Computed values

- Mg₂H₂O₃ (#164): rVV10 atomic volume 8.7 Å³/atom
- Ag₂Cd₂I₃Cl₃ (#8): PBEsol atomic volume 29.1 Å³/atom
- HfTi₂N₂ (#71): HISS+SOC atomic volume 12.1 Å³/atom
- HfZrMo₄ (#216): PBEsol atomic volume 17.7 Å³/atom
- RbAg₃Te₂ (#164), +1.6% biaxial strain parallel to (0001): LDA (remark: doubtful: it relaxed to a cell whose proportions differ from the given one's by over 8%) atomic volume 31.0 Å³/atom; vs lab value: unstrained RbAg3Te2 (C2/m): volume 28.47 Å³/atom (diffraction)
- HfCuGe (P4/nmm): PBEsol atomic volume 15.6 Å³/atom
- Ga2AlAs3 (P3m1): PET-MAD-S 1.6+D3(BJ) (machine-learned potential) atomic volume 22.5 Å³/atom
- CdZn3S2Se2 (R3m): HSE06 atomic volume 22.9 Å³/atom